When La2MgTiO6 in P21/c is calculated with r2SCAN meta-GGA, the lattice constant a is 5.569 Å, the lattice constant b is 5.599 Å, the lattice constant c is 9.642 Å and the cell angle β is 125.20 degrees. When it is measured, a = 5.564 Å (powder XRD, on the paper's own axes).

We ran r²SCAN+D4 on half-Heusler MnIrSn (remark: in its own antiferromagnetic order) and found that its net magnetic moment is 0.0 μB per atom.

When D024 ZrPd3 in P63/mmc is calculated with BLYP, the lattice constant a is 5.779 Å and the lattice constant c is 9.518 Å. Experimentally, it has a = 5.612, c = 9.235 Å (DO24).

We ran AM05 on NaBrO3 in P213 and found that its longitudinal speed of sound is 3.69 km/s, its transverse speed of sound is 2.17 km/s and its Debye temperature is 286 K. Experimentally, NaBrO3 (P213) has a longitudinal speed of sound of 4 km/s (298 K), a transverse speed of sound of 2.235 km/s (cubic, single crystal, 298 K, Hill average of single-crystal constants, adiabatic, ultrasonic pulse) and a Debye temperature of 300 K (300 K, from elastic constants, Hill average from single-crystal elastic constants, ultrasonic pulse).